DFT results

Pd2VTiSi4 in #123; HSE06; volume 13.5 Å³/atom
NiCo3RhNb in #160; r2SCAN; volume 12.3 Å³/atom
Au2CuAsTe4 in #121; PBEsol; volume 28.6 Å³/atom
AlMn2Ge in #107, +2% [110] uniaxial strain; HSEsol; volume 13.0 Å³/atom
AgLaBaO4 in #107; PBEsol; volume 15.2 Å³/atom
CoPdSi2 in #4; MACE-MPA-0 (machine-learned potential); volume 12.4 Å³/atom
ordered Ga0.8Al0.2As in #82; PBEsol; volume 22.7 Å³/atom
zinc-blende ZnS in F-43m, +1% uniaxial strain along [110]; PET-MAD-S 1.6 (machine-learned potential); volume 19.6 Å³/atom; vs expt.: unstrained ZnS (F-43m): volume = 20.51 Å³/atom (diffraction)
Rb2K2OBr2 in I4/mmm; BLYP+D3; volume 36.1 Å³/atom
2H-WS2 in P63/mmc; LDA; volume 17.1 Å³/atom; vs expt.: volume = 17.68 Å³/atom (diffraction)
Sn2Pb3S2Se3 in #160, (11-20) in-plane biaxial strain of -1%; PBEsol; volume 26.1 Å³/atom
ZnO in #160, +1.5% [0001] uniaxial strain; PET-OMat-S (machine-learned potential); volume 12.5 Å³/atom; vs expt.: unstrained ZnO (P63mc): volume = 11.90 Å³/atom (293 K, diffraction)